formula & symmetry & system & method & remark & result & observed \\
\hline
orthorhombic MgCd4Te5 & Imm2 & - & r²SCAN & - & mass density 5.284 g/cm^3; average nearest-neighbour interatomic distance 2.822 angstrom; a 4.629 angstrom; lattice parameter b 23.11 angstrom; unit-cell parameter c 6.533 angstrom; mean distance d_avg of the 4 nearest atoms from the Mg site 2.799 angstrom & - \\
rhombohedral TaNS & R-3m & - & PBEsol0 & - & calculated smallest direct gap 2.148 eV & - \\
monoclinic TlSbCl6 & C2/m & - & r²SCAN & - & lowest zone-centre optic mode frequency (negative when imaginary) 18.73 cm⁻¹; average electronic part of the relative permittivity 3.104; long-wavelength index of refraction (isotropic average) 1.762 & - \\
RbHS & P21/m & +0.75% biaxial strain in the (010) plane & PBEsol+SOC & - & calculated bandgap 2.96 eV & - \\
tetragonal Pt3Ti2Ca & P4/mmm & - & PBEsol & - & mass density 11.52 g/cm^3; average nearest-neighbour interatomic distance 2.727 angstrom; a 3.193 angstrom; unit-cell parameter c 10.20 angstrom; average distance from the Pt site to the atoms in its nearest-neighbour shell 2.796 angstrom & - \\
monoclinic ZnCdMg4O6 & P2/m & - & r²SCAN & - & volume per atom 10.0 A^3/atom & - \\
MoAl & P63/mmc & - & r²SCAN & - & mass density 6.624 g/cm^3; average nearest-neighbour interatomic distance 2.756 angstrom; a 2.832 angstrom; unit-cell parameter c 8.874 angstrom; mean distance d_avg of the 12 nearest atoms from the Mo site 2.794 angstrom & - \\
cubic ScSr2PO6 & Fm-3m & - & MACE-MPA-0 (machine-learned potential) & - & bulk modulus B 157 GPa & - \\
tetragonal lutetium orthoarsenate & P4/nbm & - & PBEsol & - & volume per atom 11.0 A^3/atom & LuAsO4 (I41/amd): volume = 12.53 Å³/atom (diffraction) \\
tetragonal MoTi3Zr2C6 & P4/mmm & - & PBEsol & - & bulk modulus B 263 GPa & - \\
hexagonal Ga4ScLa & P6/mmm & - & LDA & - & DOS within ~0.2 eV of EF 0.534 states/eV per atom & - \\
trigonal HgAg2Li3At6 & P31m & - & PBEsol & - & DOS within ~0.4 eV of EF 0.217 states/eV per atom & - \\
epsilon-indium(II) selenide & - & shear strain of +1.12% between the [1-100] and [0001] directions & DD-RSH-CAM & - & calculated bandgap 1.50 eV & unstrained InSe (P-6m2): band gap = 1.31 eV (4 K, near-band-edge photoluminescence peak) \\
monoclinic FeMn2CrZr2 & C2/m & - & r²SCAN & doubtful & lowest zone-centre optic mode frequency (negative when imaginary) 148.4 cm⁻¹ & - \\
trigonal Ga2Cu2ScMg & P-3m1 & - & r2SCAN+D3(BJ)-ATM+SOC & - & volume per atom 15.7 A^3/atom & - \\
tetragonal Pt5PdCo2 & I4/mmm & +1.2% uniaxial deformation along [001] & PBEsol & - & calculated bandgap 0.00 eV & - \\
monoclinic AuPS2 & Pm & biaxial ε∥ = +1%, (100) plane & PET-MAD-S 1.6+D3(BJ) (machine-learned potential) & - & total energy per atom referenced to zero strain 1.274 meV/atom; ⟨σ∥⟩ (tension positive) 0.915 GPa & - \\
hexagonal InZnTi4C2 & P-6m2 & - & PBEsol & - & DOS within ~0.2 eV of EF 0.626 states/eV per atom; GH 74.79 GPa; Young's modulus (Voigt–Reuss–Hill average) 189.4 GPa; elastic constant C11 293.2 GPa; elastic constant C12 81.05 GPa; elastic constant C13 58.47 GPa & - \\
gamma-trigermanium tetranitride & Fd-3m & +1.5% uniaxial deformation along [111] & r²SCAN & - & a 8.247 angstrom; mass density 6.489 g/cm^3; average nearest-neighbour interatomic distance 1.928 angstrom; shortest Ge–X distance (X in the first shell) 1.897 angstrom; longest Ge bond length in the first coordination shell 1.998 angstrom; average Poisson strain -0.179 % & unstrained Ge3N4 (Fd-3m): a = 8.213 Å (powder, X-ray diffraction); unstrained Ge3N4 (γ, spinel, Fd-3m): density = 6.57 g/cm³ \\
orthorhombic LiCuPt2 & Pmmm & - & MACE-MPA-0 (machine-learned potential) & - & GH 43.99 GPa; Young's modulus (Voigt–Reuss–Hill average) 117.0 GPa; polycrystalline Poisson's ratio ν (Hill average) 0.330; polycrystalline longitudinal elastic wave velocity vl 3.528 km/s; vt (polycrystal) 1.776 km/s; Debye temperature ΘD from the average sound velocity 247.7 K & - \\
monoclinic ScRhBr6 & C2 & - & rVV10 & - & GH 9.92 GPa; Young's modulus (Voigt–Reuss–Hill average) 25.49 GPa; polycrystalline Poisson's ratio ν (Hill average) 0.284 & - \\
MgGaAlSeS2Te & P1 & -1.6% biaxial strain in the (001) plane & LDA & - & total energy per atom referenced to zero strain 1.897 meV/atom; ⟨σ∥⟩ (tension positive) -0.804 GPa & - \\
trigonal In4P2AsSb & P3m1 & biaxial ε∥ = -2%, (0001) plane & vdW-DF2 & - & calculated bandgap 0.00 eV & - \\
trigonal CdLiKS2 & P3m1 & - & LDA & doubtful: it includes the strain energy of another functional's geometry & formation energy from the elements -1.13 eV per atom & - \\